Computed values

Formula & Space group & Case & measured & Functional & Remark & Result \\
\hline
delta-Y$_2$S$_3$ & P2$_1$/m, #11 & - & - & PBE+D3 & - & cell parameter a 10.117 angstrom; unit-cell parameter b 3.984 angstrom; c 17.445 angstrom; unit-cell angle β 98.66 deg \\
1T-PtS2 & P-3m1 & - & formation enthalpy = -26.64 kcal/mol (298 K) & LDA & - & enthalpy of formation -0.47 eV/atom \\
F3 Sc1 & Pm$\bar{3}$m, #221 & - & bulk modulus = 61 GPa (290 K, neutron powder diffraction) & HSE06+D3 & - & bulk modulus K 100 GPa \\
YCrO4 & I41/amd & - & - & BLYP & - & spin magnetic moment of Cr 0.75 Bohr magnetons \\
Lu1 Ni1 Si3 & Cmmm, #65 & - & - & HSE06 & - & cell parameter a 3.877 angstrom; unit-cell parameter b 20.768 angstrom; c 3.885 angstrom \\
inverse spinel NiFe2O4 & Imma & - & - & r2SCAN+D3 & D3 may have made this false; the highest polar mode's & transverse optical phonon frequency at the Γ point 671 cm^-1 \\
Cu1 Nb3 O8 & P2$_1$/c, #14 & - & band gap = 1.27 eV (powder, optical absorption edge) & SCAN & - & calculated band gap 0.86 eV \\
Cu3 P1 S4 & Pmn2$_1$, #31 & - & volume = 17.52 Å³/atom (diffraction) & MS2 & - & volume 17.1 Å³/atom \\
hcp Cd & - & - & shear modulus = 25 GPa (0 K), Young's modulus = 50 GPa (hcp), Poisson's ratio = 0.3 (polycrystal, 295 K), C11 = 121.2 GPa (single crystal), C12 = 40.4 GPa, C13 = 40.6 GPa (single crystal, 298 K) & r2SCAN+D4 & - & effective isotropic shear modulus μ 25.1 GPa; E$_{iso}$ 64.8 GPa; isotropic Poisson's ratio 0.291; elastic stiffness coefficient c$_{11}$ 134 GPa; elastic stiffness coefficient c$_{12}$ 49.7 GPa; elastic stiffness coefficient c$_{13}$ 35.3 GPa \\
Cr5 Ge3 & I4/mcm, #140 & on the r2SCAN structure & - & RPA & - & cohesive energy E$_{coh}$ 3.68 eV/atom \\
Cr1 Ge2 Li1 O6 & P2$_1$/c, #14 & - & - & r2SCAN+D4 & - & elastic stiffness coefficient c$_{33}$ 179 GPa; elastic stiffness coefficient c$_{44}$ 63.4 GPa; elastic stiffness coefficient c$_{66}$ 72.4 GPa \\
CsCl-type TlBr & Pm-3m & on the r2SCAN+rVV10 structure & refractive index = 2.35 (at 750 nm) & r2SCAN with spin-orbit coupling, by independent particles and with the shift to HSE06's gap, at 589 nm & - & index of refraction (n) 2.69; birefringence Δn 0.000 \\
hexagonal close-packed Lu & - & - & - & r²SCAN & - & spin magnetic moment of Lu 0.33 Bohr magnetons \\
Ni2P & P-62m & - & formation enthalpy = -44.17 kcal/mol, or -0.6385 eV/atom (298 K) & r²SCAN & - & enthalpy of formation -0.49 eV/atom \\
bowieite (Rh$_2$S$_3$) & - & on the r2SCAN structure & band gap = 0.8 eV (orthorhombic, thermal gap) & an optimally tuned hybrid with spin-orbit coupling & - & calculated smallest direct gap 0.75 eV \\
antifluorite Na2S & Fm-3m & - & - & PBE+D3 & - & calculated smallest direct gap 2.65 eV \\
half-Heusler HfCoSb & F-43m & - & - & vdW-DF2 & - & elastic stiffness coefficient c$_{33}$ 218 GPa; elastic stiffness coefficient c$_{44}$ 59.0 GPa; elastic stiffness coefficient c$_{66}$ 59.0 GPa \\
orthoferrite SmFeO$_3$ & - & - & saturation moment per atom = 0.0082 μB (orthoferrite, in a saturating field, weak ferromagnetic moment of canted antiferromagnet) & optB86b-vdW & in its own antiferromagnetic order; 4f moments left out & net magnetization 0.00 μB per atom \\
Ag2 O4 W1 & Pnn2, #34 & on the r2SCAN structure & optical gap = 3.22 eV (at an unstated temperature, on a commercial sample) & r2SCAN with independent particles and HSE06's gap, where absorption reaches 1 per μm & - & calculated E$_g$,opt 3.44 eV \\
LiClO4 & Pnma & - & formation enthalpy = -381 kJ/mol (298.15 K) & rev-vdW-DF2 & - & enthalpy of formation -0.63 eV/atom \\
In3 Pd2 & P$\bar{3}$m1, #164 & - & - & B3LYP & - & volume 21.4 Å³/atom \\
Cd1 Sb1 & Pbca, #61 & - & - & HSE06 & - & elastic stiffness coefficient c$_{33}$ 73.2 GPa; elastic stiffness coefficient c$_{44}$ 16.5 GPa; elastic stiffness coefficient c$_{66}$ 24.3 GPa \\
chalcopyrite ZnGeAs2 & I-42d & - & - & HSE06+D3 & - & effective isotropic shear modulus μ 45.3 GPa; E$_{iso}$ 114 GPa; isotropic Poisson's ratio 0.254; elastic stiffness coefficient c$_{11}$ 118 GPa; elastic stiffness coefficient c$_{12}$ 55.7 GPa; elastic stiffness coefficient c$_{13}$ 57.2 GPa \\
Ba1 N6 & P2$_1$/m, #11 & - & static permittivity = 7.7 & r2SCAN0 & - & ε(0) 6.8 \\
S3 Zr1 & P2$_1$/m, #11 & - & - & GGA-PBE & - & volume 23.4 Å³/atom \\
gamma-CuBr & F-43m & - & formation enthalpy = -25 kcal/mol, or -0.542 eV/atom (298 K) & r2SCAN+D4 & - & enthalpy of formation -0.30 eV/atom \\
wolframite-type MgWO$_4$ & - & - & - & r2SCAN+rVV10 & the highest of several in any direction & ω$_{LO}$(q → 0) 929 cm^-1 \\
Ba3 Se9 Ta2 & P2$_1$/c, #14 & - & volume = 28.37 Å³/atom (273 K, diffraction) & GGA-PBE & - & volume 29.8 Å³/atom \\
cubic Ag$_3$PO$_4$ & - & - & formation enthalpy = -1005 kJ/mol (298 K) & BLYP & - & enthalpy of formation -1.11 eV/atom \\
A15 Ti$_3$Ir & - & - & - & HSE06+D3 & - & enthalpy of formation -0.66 eV/atom \\
Cl1 O8 Pb2 Se2 V1 & P2$_1$, #4 & - & volume = 15.75 Å³/atom (293 K, diffraction) & HSEsol & - & volume 15.4 Å³/atom \\
Cu1 N3 & I4$_1$/a, #88 & on the r2SCAN structure & - & r2SCAN with independent particles and G0W0's gap, at long wavelengths & - & birefringence Δn 1.07 \\